Computed values

YScGe2O7 (C2) was studied in LDA (VWN), where its average electron effective mass equals 0.47 mₑ.

In₂Te₅ (I4/m, No. 87) was studied in HSE06, where its theoretical band gap Eg equals 1.68 eV.

Within PET-OMat-S (machine-learned potential), rhombohedral LaFeO3 (R-3c) (-3% uniaxial strain along [0001]) is found to have an atomic volume of 12.3 Å³ per atom. In the lab, unstrained LaFeO3 (Pnma) shows a volume of 12.14 Å³/atom (275 K, diffraction).

Within MACE-MPA-0 (machine-learned potential), FeIn₃ (P4₂/mnm, No. 136) is found to have a lowest ω_opt(Γ) (< 0 if imaginary) of 31.09 cm⁻¹.

Within r²SCAN+D3(BJ), NaO₂Cl (C2/c, No. 15) (+1% uniaxial strain along [001]) is found to have a static εr of 4.4.

Within HSE06, Ge₇C (Amm2, No. 38) is found to have an atomic volume of 20.0 Å³ per atom.

Within HSE06+D3(BJ), Pt2SSe3 (Cm) (at 4 GPa) is found to have a theoretical band gap Eg of 0.00 eV.

Nb₂CdC (P6₃/mmc, No. 194) was studied in r2SCAN, where its D_calc equals 8.159 g cm⁻³, its average nearest-neighbor distance equals 2.399 Å, its lattice parameter along the a axis equals 3.158 Å, its unit cell dimension c equals 14.62 Å and its ⟨d⟩ from the Nb site to its 3 NNs equals 2.176 Å.

Ca6Se3O2 (C2/m) was studied in vdW-DF2, where its atomic volume equals 24.1 Å³ per atom.

CrTiSi3C5 (P3m1) was studied in r²SCAN+rVV10, where its maximum local spin moment equals 1.803 μ_B.

ordered Ca₀.₈Sr₀.₂O (I4/m, No. 87) was studied in GW (G0W0@r²SCAN), where its theoretical minimum direct band gap equals 5.931 eV.

Ru₂CuAl (P4/mmm, No. 123) was studied in r²SCAN-L, where its atomic volume equals 13.1 Å³ per atom.

Within PBEsol, Mg2Si (Fm-3m) (+2% biaxial strain in the (111) plane, other dimensions held) (remark: doubtful: the gap is so narrow that the bands may be crossed or inverted) is found to have a theoretical band gap Eg of 0.06 eV. In experiments on unstrained Mg2Si (Fm-3m), the band gap is 0.78 eV (0 K).

Hf₃Si (I4/mmm, No. 139) was studied in r2SCAN, where its density of states within about 0.2 eV of the Fermi energy equals 0.597 states/eV per atom, its Fermi-surface average of vF equals 4.035 10⁵ m/s, its free-carrier plasma energy averaged over all directions equals 4.076 eV, its bare in-plane plasma frequency ωp,ab equals 4.390 eV, its c-axis unscreened plasma energy equals 3.362 eV and its direction-averaged ρλ equals 15.76 10⁻¹⁶ Ω m².

PbO₂ (C2/m, No. 12) was studied in SevenNet-0 (machine-learned potential) (remark: without LO-TO splitting), where its ω_max(Γ) equals 573 cm⁻¹. In the lab, PbO2 (P42/mnm) shows a highest zone-centre phonon of 653 cm⁻¹ (Raman).

ordered Ti₂CS₀.₅Se₀.₅ (P6̄m2, No. 187) was studied in MACE-MPA-0 (machine-learned potential), where its lowest ω_opt(Γ) (< 0 if imaginary) equals 116.9 cm⁻¹.